DFT results

formula & space group & case & functional & computed Eg (direct) [eV] & measured \\
\hline
InGaO3 & Cm & - & HSE06@PBE & 2.639 & InGaO3 (β-Ga2O3 type, C2/m): band gap 3.3 eV (approximate) \\
ordered Sn0.5Si0.5O2 & F-43m, no. 216 & - & PBE+rVV10L & 2.806 & - \\
Ba4PbSn5O15 & P4/mmm & +2% biaxial strain in the (001) plane & PBE & 0.761 & - \\
KAu3S2 & C2/m, no. 12 & - & PBE0@PBE & 2.881 & - \\
MoSeTe & R3m, no. 160 & - & LDA (VWN) & 1.282 & - \\
cubic SrTiO3 & Pm-3m, no. 221 & -0.8% equibiaxial strain in (001) & HSE06 & 3.646 & unstrained SrTiO3 (cubic perovskite, Pm-3m): smallest direct gap 3.75 eV (Γ-Γ) \\
HfTiO4 & I-4m2 & +2% uniaxial strain along [001], other dimensions held & GW (G₀W₀@PBE) & 4.247 & - \\
GeZrO4 & P-4m2, no. 115 & - & r2SCAN & 1.595 & - \\
Al3P2As & P3m1, no. 156 & - & GW (G₀W₀@PBE) & 3.159 & - \\
NaCuH2S2 & Pccm, no. 49 & -0.5% equibiaxial strain in (010) & HSE03 & 2.782 & - \\
tetragonal PbTiO3 & P4mm & - & HSEsol & 3.520 & - \\
hexagonal Li3Sb & - & P = 3 GPa & HSE06@PBE & 2.513 & Li3Sb (Fm-3m): smallest direct gap 3.1 eV (film, optical) \\
Ba2F3Cl & R3m & - & HSE06@PBE & 7.447 & - \\
Ba2CaB2O6 & C2/m & -3% biaxial strain in the (001) plane, other dimensions held & PBEsol & 4.132 & - \\
BaCdFeH6 & F-43m, no. 216 & - & LAK & 1.971 & - \\
Ca2NH & P-3m1, no. 164 & under uniaxial strain of -1% in the [0001] direction & r2SCAN & 2.078 & - \\